compound & space group & system & functional & result & lab value \\
\hline
hexagonal diamond Si & - & - & GFN1-xTB (tight binding) & Voigt–Reuss–Hill shear modulus 44.56 GPa; VRH-averaged elastic modulus E 113.3 GPa; stiffness matrix element C11 150.3 GPa; stiffness matrix element C12 54.04 GPa; stiffness matrix element C13 41.55 GPa; stiffness matrix element C33 170.9 GPa & Si (Fd-3m): shear modulus = 66.5 GPa, Young's modulus = 170 GPa (single crystal, LSI chip) \\
LaBiAl2O6 & R32 & +2.25% shear strain between [1-100] and [0001] & PBEsol & distance from aluminum to the closest atom in its first coordination shell 1.889 Å; largest Al–ligand distance in the first coordination shell 1.927 Å & - \\